First-principles data

When Pa2C2Te [P-3m1, trigonal] is calculated with DFT-r2SCAN, the volume is 20.5 Å³ per atom. We ran DFT-PBE on the sodium lithium silver sulfide NaLi2AgS2 [Ibam, orthorhombic] and found that its density is 3.00 g/cm³ and its cohesive energy is 3.15 eV/atom. When BaSeS2 [P-421m, tetragonal] is calculated with DFT-r2SCAN, the magnetic moment is 0.00 μB per atom. We ran DFT-r2SCAN on Zr2Pd3AgIn2 [R3m] and found that its bulk modulus is 141 GPa. When K2Fe2GeAs4 [P42/mcm, tetragonal] is calculated with DFT-r2SCAN, the density is 4.18 g/cm³ and the cohesive energy is 3.18 eV/atom. When CsAu2F7 [Cmce] is calculated with DFT-r2SCAN, the density is 6.19 g/cm³, the energy above competing phases is 81 meV/atom and the cohesive energy is 2.93 eV/atom. When PtI3Cl [Pc, monoclinic] is calculated with r2SCAN+rVV10, the volume is 32.4 Å³ per atom. When AgPd3S4 [Pm-3n] is calculated with DFT-r2SCAN, the magnetic moment is 0.03 μB per atom. When the strontium manganese copper silicide Sr2MnCuSi2 [P4/nmm, tetragonal] is calculated with DFT-r2SCAN, the magnetic moment is 0.00 μB per atom. When WOCl3 [P42/mnm, tetragonal] is calculated with DFT-r2SCAN, the magnetic moment is 0.00 μB per atom. We ran r2SCAN+U on CaScMoO4 [Pnma] and found that its formation energy is -3.08 eV per atom. When the titanium indium boride TiInB [R-3m, rhombohedral] is calculated with DFT-r2SCAN, the magnetic moment is 0.00 μB per atom. When Ni2CoGaSe4 [Cm] is calculated with DFT-r2SCAN, the largest atomic moment is 2.20 μB and the magnetisation is 0.00 T. We ran DFT-PBE on the potassium bismuth copper sulfide KBi2CuS4 [Cmc21, orthorhombic] and found that its formation energy is -0.56 eV per atom. When Li-aegirine (LiFeSi2O6) [C2/c, monoclinic] is calculated with DFT-PBE, the volume is 11.0 Å³ per atom. When it is measured, the volume is 10.40 Å³/atom (diffraction). We ran r2SCAN+rVV10 on the potassium tantalum nitride KTaN2 [Pna21, orthorhombic] and found that its bulk modulus is 61 GPa. When GeO [P4/nmm, tetragonal] is calculated with DFT-HSE06, the theoretical band gap is 1.75 eV. We ran DFT-PBE on AgMnTeO6 [C2] and found that its magnetic moment is 0.23 μB per atom. When GdPt2B2C [I4/mmm, tetragonal] is calculated with DFT-r2SCAN, the magnetic moment is 0.00 μB per atom. When the yttrium tin telluride Y2SnTe3 [P-4m2, tetragonal] is calculated with HSEsol, the theoretical band gap is 0.00 eV. We ran DFT-r2SCAN on hexagonal Pd2Ge [P-62m, hexagonal] and found that its formation energy is -0.52 eV per atom. We ran r2SCAN+rVV10 on the manganese palladium iodide MnPdI [R3m, rhombohedral] and found that its density is 7.31 g/cm³, its energy above competing phases is 616 meV/atom, its cohesive energy is 3.14 eV/atom and its states at Fermi level is 0.08 per eV per atom. When GdNpO4 [P4/mmm] is calculated with DFT-r2SCAN, the density is 9.88 g/cm³ and the cohesive energy is 6.85 eV/atom. We ran DFT-r2SCAN on the lithium uranium nitride Li2UN2 [P-3m1, trigonal] (remark: the magnetic order is undecided) and found that its largest atomic moment is 1.62 μB, its magnetisation is 0.00 T, its size of the spin polarisation at Fermi level is 0.0 % and its lead of parallel spins over the best other order is -2 meV per magnetic atom. When the calcium rhodium oxide Ca2Rh3O7 [C2/m, monoclinic] is calculated with DFT-r2SCAN, the density is 6.30 g/cm³, the energy above competing phases is 56 meV/atom, the cohesive energy is 5.08 eV/atom and the states at Fermi level is 0.04 per eV per atom. We ran r2SCAN+rVV10 on the iridium vanadium oxide IrVO4 [P21, monoclinic] (gap: HSE06, wavelength: 589, thickness: 500) and found that its theoretical Kane energy of the transition across the least direct gap is 0.05 eV. When La3LuZn3Ta2O14 [P321, trigonal] is calculated with DFT-HSE06, the formation energy is -2.77 eV per atom. When the cesium silver sulfide Cs12Ag2S5 [Imm2, orthorhombic] is calculated with DFT-PBE, the volume is 53.4 Å³ per atom. When the titanium oxide TiO2 [I4/mmm, tetragonal] is calculated with DFT-r2SCAN, the formation energy is -3.21 eV per atom. In the lab, TiO2 (phase not stated) shows a formation enthalpy of -944.7 kJ/mol (298 K). We ran r2SCAN+rVV10 on the magnesium cadmium fluoride Mg2CdF6 [R-3, rhombohedral] and found that its bulk modulus is 34 GPa. We ran r2SCAN+rVV10 on Th3SnSe7 [Pm] and found that its magnetic moment is 0.00 μB per atom. When IrTeBr [Pmn21, orthorhombic] is calculated with r2SCAN+rVV10, the magnetic moment is 0.00 μB per atom.